Simulation summary

| Crystal | Symmetry | Case | Theory | Volume [Å³/atom] | experimental value |
|---|---|---|---|---|---|
| HgCs$_2$Br$_4$ | P2$_1$ | - | PBEsol | 40 | HgCs2Br4 (Pnma): volume 40.61 Å³/atom (295 K, diffraction) |
| Ti$_2$SrBaO$_6$ | P4/mmm | - | CHGNet 0.3.0 (machine-learned potential) | 13 | - |
| Pd | - | - | WC | 15 | volume 14.75 Å³/atom (diffraction) |
| cubic perovskite CaCsBr$_3$ | Pm$\bar{3}$m | - | PET-OMat-S+D3(BJ) (machine-learned potential) | 37 | - |
| Fe3PdNi2 | C2/m | -1% biaxial strain in the (001) plane | PBEsol | 12 | - |
| SiGeO$_4$ | I4$_1$md | ε_[001] = -1%, uniaxial | rigid-ion Morse (force field) | 9 | - |
| beta-Ge3N4 | P63/m | -0.75% biaxial strain in the (0001) plane | PBEsol | 12 | - |
| MoWTe$_4$ | P$\bar{6}$m2 | - | rev-vdW-DF2 | 25 | - |